ErKS2 (P63/mmc); CHGNet 0.3.0 (machine-learned potential); atomic volume: 25.9 A^3/atom; vs observed: ErKS2 (R-3m): volume 25.17 Å³/atom (296 K, diffraction)
Ru2BaGe2 (Fddd); vdW-DF-cx; calculated band-gap energy: 0.00 eV
NiCoS3 (R-3); r²SCAN; ΔH_f: -0.42 eV atom⁻¹
HfCaN2 (R-3m), R-3m order; r²SCAN; unit-cell edge length a: 3.274 Å; c: 16.76 Å; crystallographic density D_x: 7.895 g cm⁻³; mean nearest-neighbor separation: 2.293 Å
MgZn4O5 (Immm), +2% biaxial strain in the (001) plane; GGA-PBEsol; calculated band-gap energy: 1.12 eV; vs observed: Mg0.2Zn0.8O (wurtzite, P63mc): band gap 3.58 eV (film, 300 K, UV-Vis transmittance and reflectance)
BiInSe2 (R3m), +1% uniaxial strain along [1-100]; TASK; hole eff. mass (directional harmonic avg.): 0.218 m₀
α-Cu2BaSe2, -1.2% biaxial strain in the (001) plane; r²SCAN; hole eff. mass (directional harmonic avg.): 0.442 m₀; strain energy: 2.629 meV per atom; mean in-plane stress σ_∥ (positive = tensile): -1.657 GPa
FeRuZrSi (F-43m); optPBE-vdW (remark: doubtful: the gap is so narrow that the bands may be inverted); effective mass of electrons: 0.65 m₀
ZrCdAg2SSe3 (Amm2); GGA-PBEsol; atomic volume: 26.2 A^3/atom
Hf5Sb4 (P63/mcm); optB88-vdW; mean density of states in a window of roughly ±0.4 eV centred on E_F: 0.547 states/eV per atom
Pt4S (P-421c), at 10 GPa; r²SCAN; mean density of states in a window of roughly ±0.2 eV centred on E_F: 0.461 states/eV per atom
VTaSi (P-62m); LDA; mean density of states in a window of roughly ±0.2 eV centred on E_F: 1.297 states/eV per atom; maximum site-projected spin moment: 0.000 μB; spin polarisation of the electronic states near the Fermi level: -20.64 %